Formula & Space group & Case & measured & Method & Remark & Result \\
\hline
monoclinic MgSiO$_3$ & #12 & under biaxial strain of +0.8% in the (001) plane & unstrained MgSiO3 (Pbca): volume 10.42 Å³/atom (diffraction) & PET-OMAD-S+D3(BJ) (machine-learned potential) & - & atomic volume 10.0 Å3/atom \\
triclinic Li$_2$InScSe$_3$S & #1 & - & - & r²SCAN & - & min. optical phonon freq. at Γ (imag. as negative) 70.85 cm⁻¹; direction-averaged optical dielectric constant 4.910; polarization-averaged long-wavelength refractive index 2.216 \\
hexagonal ordered W$_{0.4}$Mo$_{0.6}$C & #187 & - & - & MACE-MPA-0 (machine-learned potential) & - & elastic modulus C$_{44}$ 151.6 GPa; ν (Hill average) 0.303; longitudinal sound velocity v$_l$ (polycrystalline) 7.581 km s⁻¹; isotropic aggregate V$_S$ 4.029 km s⁻¹; Debye temperature derived from elastic moduli 616.8 K \\
rhombohedral MgHfN$_2$ & #166 & at a pressure of 7.5 GPa & - & SCAN0 & - & computed E$_g$ (direct) 4.515 eV \\
orthorhombic ordered Ga$_{0.2}$Al$_{0.8}$Sb$_{0.2}$As$_{0.8}$ & #44 & at a pressure of 6 GPa & - & r2SCAN+D4 & doubtful & static relative permittivity 10.5 \\
In2ZnHfN4 & Pm & - & - & LDA & doubtful: it includes the strain energy of another functional's geometry & enthalpy of formation -0.81 eV atom⁻¹ \\
orthorhombic Cs$_2$TeS$_2$ & #36 & - & - & N12 & - & m$_e$* 0.64 m0 \\
HfTe2 & P63mc & +2% biaxial strain in the (0001) plane, other dimensions held & - & rVV10 & - & electronic density of states near the Fermi level (within about 0.2 eV) 0.234 states/eV per atom; strain energy per atom 6.876 meV atom⁻¹; ⟨σ$_∥$⟩ (tension positive) 1.655 GPa \\
monoclinic Y$_2$ZrN$_3$ & #12 & - & - & WC & - & electronic density of states near the Fermi level (within about 0.4 eV) 0.197 states/eV per atom \\
trigonal AlSiCN & #156 & under biaxial strain of +1.5% in the (11-20) plane & - & r²SCAN & - & min. optical phonon freq. at Γ (imag. as negative) 255.4 cm⁻¹; mean κ$_{lat}$ (T = 300 K) 249.4 W m-1 K-1; κ$_L$ (⊥ c, 300 K) 279.7 W m-1 K-1; lattice thermal conductivity parallel to c (300 K) 188.8 W m-1 K-1; lattice thermal conductivity (κ$_{xx}$ + κ$_{yy}$ + κ$_{zz}$)/3 at 300 K with one isotope per element 256.7 W m-1 K-1 \\
tetragonal TiNbMoZn & #99 & - & - & N12 & - & min. optical phonon freq. at Γ (imag. as negative) 126.8 cm⁻¹ \\
ZrS2 & R-3m & -0.5% biaxial strain in the (0001) plane & - & rVV10 & - & strain energy per atom 0.561 meV atom⁻¹; ⟨σ$_∥$⟩ (tension positive) -0.777 GPa \\